Simulation summary

Calculations on Mg2Pb3GeSn2Te8 (C2/m) with PBEsol yield a cell volume per atom of 30.0 Å3/atom. Calculations on AlAsSiS (P3m1) (-1% biaxial strain in the (0001) plane) with LAK yield an energy at which optical absorption first reaches 10 per micrometre of 3.247 eV, a reflectance R at λ = 589 nm of 23.54 %, a real refractive index (589 nm) of 2.885, an optical extinction coefficient at a wavelength of 589 nm of 0.000, a real refractive index (193 nm) of 2.377 and an optical extinction coefficient at a wavelength of 193 nm of 1.889. With PBEsol, we obtain for PdNi6 (R-3m) (on the lattice of FeNi6) an average DOS within approximately ±0.2 eV of the Fermi level of 1.580 states/eV per atom, a spin polarisation in the vicinity of the Fermi level of -76.86 % and a largest single-site spin moment (m<sub>max</sub>) of 0.643 μB. Calculations on hexagonal Co<sub>3</sub>Mn (P6<sub>3</sub>/mmc, #194) ((0001) in-plane biaxial strain of +2%, no out-of-plane cell relaxation) with r2SCAN-L yield a net spin moment of 0.71 μB/atom. In experiments on unstrained Co0.75Mn0.25 (alloy, Fm-3m), the saturation moment per atom is 0.5 μB (magnetisation). Calculations on UNiGa (P-62m) with r²SCAN (remark: doubtful) yield an E<sub>f</sub> of -0.40 eV/atom. With PBEsol, we obtain for tetragonal HfCs<sub>2</sub>ClBr<sub>5</sub> (I4mm, #107) an E<sub>f</sub> of -1.88 eV/atom. With PET-MAD-S 1.6 (machine-learned potential), we obtain for tetragonal ZnSn<sub>2</sub>PbS<sub>4</sub> (P4mm, #99) (remark: without LO-TO splitting) an ω<sub>max</sub>(Γ) of 304 1/cm. Calculations on Ir3CuAl6 (P3m1) (+2% biaxial strain in the (0001) plane) with PBEsol yield an average DOS within approximately ±0.2 eV of the Fermi level of 0.436 states/eV per atom, a strain energy per atom of 10.85 meV/atom and an average in-plane stress (σ<sub>xx</sub> + σ<sub>yy</sub>)/2 (tensile > 0) of 5.610 GPa. With GFN1-xTB (tight binding), we obtain for trigonal GeSi<sub>5</sub> (P3m1, #156) a cell volume per atom of 22.4 Å3/atom. Calculations on orthorhombic W<sub>3</sub>VO<sub>8</sub> (Immm, #71) (uniaxially strained by -3.6% along [001]) with r²SCAN yield a net spin moment of 0.06 μB/atom. With BLYP, we obtain for orthorhombic ZnMg<sub>5</sub> (Amm2, #38) an E<sub>f</sub> of -0.01 eV/atom. With MACE-MPA-0+D3(BJ) (machine-learned potential), we obtain for triclinic C<sub>7</sub>H<sub>5</sub>Br<sub>2</sub>NO<sub>2</sub> (P-1, #2) (at 3 gigapascals) a cell volume per atom of 11.1 Å3/atom. In experiments on C7H5Br2NO2 (P-1) at ambient pressure, the volume is 12.35 Å³/atom (293 K, diffraction).